First-principles data

Crystal  Space group  System  Functional  Result  experimental value
C16 NiZr2  -  [110] axis strained uniaxially by +0.75%  EAM (force field)  lowest q = 0 optical phonon frequency ν_opt (minus sign if imaginary) 95.45 cm⁻¹  -
Mn5Sn  Cmmm  -  PBEsol  lowest q = 0 optical phonon frequency ν_opt (minus sign if imaginary) 145.4 cm⁻¹  -
Sn2Rh  I4/mcm, tetragonal  -1% (001) biaxial strain  r2SCAN  lowest q = 0 optical phonon frequency ν_opt (minus sign if imaginary) 95.31 cm⁻¹  -
Zn2IrSr  R3m, rhombohedral  -1.5% (0001) biaxial strain  r2SCAN  lowest q = 0 optical phonon frequency ν_opt (minus sign if imaginary) 69.00 cm⁻¹  -
CdSiP2 chalcopyrite  -  pressurized to 0.5 GPa  PBEsol  lowest q = 0 optical phonon frequency ν_opt (minus sign if imaginary) 62.69 cm⁻¹; direction-averaged lattice contribution to the thermal conductivity at room temperature 11.93 W m⁻¹ K⁻¹; phonon thermal conductivity κph in the plane normal to c at room temperature 12.36 W m⁻¹ K⁻¹; phonon thermal conductivity along the c-axis at room temperature 11.08 W m⁻¹ K⁻¹; average lattice thermal conductivity of the isotopically pure crystal at room temperature 12.29 W m⁻¹ K⁻¹  CdSiP2 (I-42d) at ambient pressure: thermal conductivity = 13.6 W/(m K) (295 K); CdSiP2 (chalcopyrite, I-42d) at ambient pressure: thermal conductivity = 13.6 W/(m K) (single crystal)
ZnLiRbF6  P312, trigonal  -  HSE06  lowest q = 0 optical phonon frequency ν_opt (minus sign if imaginary) -441.8 cm⁻¹  -
ordered In0.5Ga0.5P0.5Sb0.5  P3m1, trigonal  -2% (0001) biaxial strain  PBEsol  lowest q = 0 optical phonon frequency ν_opt (minus sign if imaginary) 30.14 cm⁻¹  -
CaCdOSe  P63mc  -  PBEsol  lowest q = 0 optical phonon frequency ν_opt (minus sign if imaginary) 44.61 cm⁻¹  -
BiLaSr2O6  R-3, rhombohedral  -  HISS  lowest q = 0 optical phonon frequency ν_opt (minus sign if imaginary) 99.08 cm⁻¹  -
Al4NSb3  I-42m, tetragonal  [110] axis strained uniaxially by +3%  MACE-MPA-0 (machine-learned potential)  lowest q = 0 optical phonon frequency ν_opt (minus sign if imaginary) 65.04 cm⁻¹  -
TiMoPt2Al4  Pmmm  -  PBEsol  lowest q = 0 optical phonon frequency ν_opt (minus sign if imaginary) 78.96 cm⁻¹  -
ordered GaP0.6As0.4  R3m, rhombohedral  -  PBEsol  lowest q = 0 optical phonon frequency ν_opt (minus sign if imaginary) 47.20 cm⁻¹  -